According to rev-vdW-DF2, HgB2C8N8 (space group P-3m1, No. 164) has a G_Hill of 5.46 GPa, a VRH Young's modulus of 14.81 GPa, an elastic stiffness constant C11 of 28.24 GPa, an elastic stiffness constant C12 of 16.89 GPa and an elastic stiffness constant C13 of 8.86 GPa. At the GAM level, intermetallic Ca3Y (space group Cmmm, No. 65) (under 8 GPa) shows an electronic density of states near the Fermi level (within about 0.2 eV) of 1.537 states/eV per atom and a mean magnitude of the group velocity on the Fermi surface of 1.698 10⁵ m/s. At the hybrid DFT (HSE06) level, intermetallic Pt3Ni2 (space group P-1, No. 2) (ferromagnetic configuration) shows a magnetization M of 0.64 Bohr magnetons per atom. At the LDA+SOC level, Kr (space group Fm-3m, No. 225) (under 2 GPa) shows a calculated bandgap of 6.59 eV. Experiment gives Kr (solid, Fm-3m) at ambient pressure a band gap of 11.7 eV. At the hybrid DFT (HSE06) level, the zirconium ruthenium silicide ZrRuSi (space group Ima2, No. 46) shows an electronic density of states near the Fermi level (within about 0.4 eV) of 0.276 states/eV per atom and a relative total energy (P-62m phase taken as zero) of -11.80 meV/atom. At the LDA+U level, rock-salt ZnO (uniaxial ε_[001] = +1.5%, ε⊥ = 0) shows an E(ε) − E(0) of 1.411 meV/atom and an axial stress under uniaxial loading (tensile positive) of 4.180 GPa. At the SOGGA level, intermetallic TiTaMn4 (space group F-43m, No. 216) shows an average volume per atom of 12.4 Å³ per atom. According to hybrid DFT (HSE06), LiRb2PF6 (space group Fm-3m, No. 225) has a ρ of 3.705 g/cm³, a mean nearest-neighbour (NN) spacing of 2.198 Å, an a of 8.334 Å and an average distance from the P site to its 6 nearest neighbors of 1.987 Å. According to DFT (r2SCAN), GaAlLi2K4P4 (space group I222, No. 23) (under 2 GPa) has an average volume per atom of 21.8 Å³ per atom. At the PET-OMAD-S (machine-learned potential) level, Ag2ClI (space group P3m1) shows a G_Hill of 3.90 GPa, a VRH Young's modulus of 11.25 GPa, an elastic stiffness constant C11 of 40.51 GPa, an elastic stiffness constant C12 of 32.23 GPa, an elastic stiffness constant C13 of 28.49 GPa and an elastic stiffness constant C33 of 36.71 GPa. According to GFN1-xTB (tight binding), Al5GaP5As (space group P3m1, No. 156) has a G_Hill of 36.16 GPa, a VRH Young's modulus of 91.98 GPa, an elastic stiffness constant C11 of 122.6 GPa, an elastic stiffness constant C12 of 43.71 GPa, an elastic stiffness constant C13 of 35.51 GPa and an elastic stiffness constant C33 of 130.4 GPa. At the DFT-PBEsol level, AlB2-type CrB2 ((0001)-plane biaxial strain: -1.5%) shows an average volume per atom of 7.3 Å³ per atom. Measurements on unstrained CrB2 (P6/mmm) find a volume of 7.82 Å³/atom (diffraction). According to hybrid DFT (HSE06), Pd6SbTe2 (space group I4mm, No. 107) ((001)-plane biaxial strain: -0.5%) has an electronic density of states near the Fermi level (within about 0.2 eV) of 0.339 states/eV per atom, an E(ε) − E(0) of 0.391 meV/atom and a mean biaxial stress (tension positive) of -0.575 GPa. At the rev-vdW-DF2 level, the calcium tin zinc oxide CaSn3Zn2O6 (space group Cmm2, No. 35) shows a directionally averaged hole effective mass (harmonic mean) of 0.731 mₑ. At the HLE16 level, Rb3SbO4 (space group Imm2, No. 44) (using the Cs3SbO4 cell parameters) shows a calculated minimum vertical band gap of 3.597 eV. According to DFT (r2SCAN), the molybdenum germanide Mo3Ge (space group P63/mmc, No. 194) has a ρ of 9.818 g/cm³, a mean nearest-neighbour (NN) spacing of 2.710 Å, an a of 5.499 Å, a cell parameter along the c axis of 4.656 Å and an average distance from the Mo site to its 12 nearest neighbors of 2.781 Å. Measurements on Mo3Ge (cubic, Pm-3n) find a density of 9.7 g/cm³.